Calculated properties

[PBE+D3] antimony tetroxide (space group P42/mnm) (remark: doubtful: it includes the strain energy of another functional's geometry): energy relative to the C2/c phase = 172.3 meV/atom
[PBEsol] Ba3ZrTi2O9 (space group P4/mmm): average volume per atom = 13.4 Å3/atom
[SevenNet-0 (machine-learned potential)] Mn2FeNi9 (space group P4/mmm): Voigt–Reuss–Hill shear modulus = 59.87 GPa, aggregate Young's modulus Y (VRH) = 161.2 GPa, elastic modulus C11 = 230.9 GPa, elastic modulus C12 = 146.0 GPa, elastic modulus C13 = 147.9 GPa, elastic modulus C33 = 229.5 GPa
[PBE] ZnSnP2 (space group P-4m2) (remark: without LO-TO splitting): highest optical phonon frequency at Γ = 318 1/cm
[PBE] gamma-iron orthosilicate, (001)-plane biaxial strain: -1.5%: computed band gap Eg = 0.00 eV
[r²SCAN] InGa3Al2As6 (space group Cm): mass density = 4.832 g/cm^3, nearest-neighbor distance averaged over all atoms = 2.464 angstrom, cell length a = 21.05 angstrom, unit-cell edge length b = 4.049 angstrom, lattice parameter c = 6.672 angstrom, interaxial angle β in the conventional cell = 90.04 deg
[CHGNet 0.3.0+D3(BJ) (machine-learned potential)] Al4TeSe2S (space group P3m1), (0001)-plane biaxial strain: +1.5%: average volume per atom = 24.1 Å3/atom
[PBEsol] Li2AsBiO6 (space group R3): mass density = 5.950 g/cm^3, nearest-neighbor distance averaged over all atoms = 1.922 angstrom, cell length a = 5.181 angstrom, lattice parameter c = 14.18 angstrom, mean bond length between the As site and its 6 nearest neighbours = 1.863 angstrom
[LDA] InAl3PAs3 (space group Pm): hole conductivity effective mass (directional harmonic mean) = 0.221 mₑ
[PBEsol] Pb2SnZrS2O4 (space group I4/m): computed band gap Eg = 0.99 eV
[PBEsol] WC-type niobium nitride (space group P-6m2): mass density = 8.380 g/cm^3, nearest-neighbor distance averaged over all atoms = 2.212 angstrom, cell length a = 2.929 angstrom, lattice parameter c = 2.851 angstrom, mean bond length between the Nb site and its 6 nearest neighbours = 2.212 angstrom; vs experimental value: a = 2.95 Å (WC type, Nb-rich limit of homogeneity range); NbN (phase not stated): density = 8.4 g/cm³ (298 K)
[revPBE] SnGeS4, sheet, on the lattice of SnGeSe4: ionization energy = 6.77 eV
[LAK] MgReSbBi (space group I4/mmm): density of states N(E) averaged over approximately EF ± 0.2 eV = 0.661 states/eV per atom
[vdW-DF-C09] Ge2As2STe4 (space group R3m): hole conductivity effective mass (directional harmonic mean) = 0.229 mₑ
[r²SCAN] AlBSb2 (space group R3m): average volume per atom = 23.8 Å3/atom
[r²SCAN] shcherbinaite (vanadium pentoxide), -3.6% biaxial (001) strain at constant perpendicular cell length: strain energy = 39.49 meV/atom, half-trace of the in-plane stress tensor (compression negative) = -14.18 GPa
[PET-OMat-S (machine-learned potential)] TaVMoO8 (space group P1), P1 order with 100% unlike pairs: bulk modulus = 98 GPa
[SevenNet-l3i5 (machine-learned potential)] Pb2AlBiO6 (space group Fm-3m): average volume per atom = 13.3 Å3/atom
[r²SCAN] ScLuAl2O6 (space group Pmma), under 2 GPa: computed band gap Eg = 4.25 eV
[PBE] ordered Na0.8Li0.2H (space group I4/mmm): hole conductivity effective mass (directional harmonic mean) = 0.809 mₑ, Voigt–Reuss–Hill shear modulus = 21.04 GPa, aggregate Young's modulus Y (VRH) = 49.08 GPa, elastic modulus C11 = 54.34 GPa, elastic modulus C12 = 5.82 GPa
[PBE] GaN (space group R-3m): average volume per atom = 12.4 Å3/atom; vs experimental value: GaN (P63mc): volume = 11.52 Å³/atom (diffraction)
[LDA] H2O (space group P42nm), +1.2% uniaxial strain along [001] (remark: doubtful): hole conductivity effective mass (directional harmonic mean) = 1.821 mₑ
[MACE-MPA-0 (machine-learned potential)] La2TiGaO6 (space group P4/mmm): frequency of the lowest Γ-point optical mode (negative values denote imaginary frequencies) = 38.58 1/cm
[SevenNet-l3i5 (machine-learned potential)] La2TiFeS6 (space group Fm-3m): average volume per atom = 19.7 Å3/atom